First-principles data

formula	symmetry	case	theory	remark	atomic volume [Å³/atom]	measured
tetragonal HfSiO	P4/nmm	-	DFT (PBEsol)	-	12.7	-
hexagonal ordered Ni2Ge1.5Si1.5	P-6m2	-	SevenNet-l3i5 (machine-learned potential)	-	13.9	-
SnSi2CGe2	P3m1	-	PET-OMat-S (machine-learned potential)	-	19.9	-
GeBi2Se2Te2	I-4m2	-	PET-OMat-S (machine-learned potential)	-	31.6	-
rhombohedral SnGeSeTe	R3m	-	DFT (PBEsol)	-	26.3	-
monoclinic CoNi3Si4	Pm	-	GFN1-xTB (tight binding)	doubtful: it relaxed to a cell whose proportions differ from the given one's by over 8%	13.3	-
Mg3Sb2P4	P-43m	-	DFT (PBEsol)	-	25.3	-
orthorhombic WTeO3Se3	Cmm2	at 2 GPa	PET-OMAD-S (machine-learned potential)	-	24.7	-
TaNbMoSi6	P2	-1% uniaxial strain along [001]	DFT (PBEsol)	-	13.9	-
cubic Laves phase LuAl2	Fd-3m	-	DFT (PBEsol)	-	18.9	-
rutile MgF2	P42/mnm	-	WC	-	11.1	volume 10.73 Å³/atom (diffraction)
Hf3TiS8	P2/m	+0.75% biaxial strain in the (001) plane	PET-OMAD-S+D3(BJ) (machine-learned potential)	-	19.6	-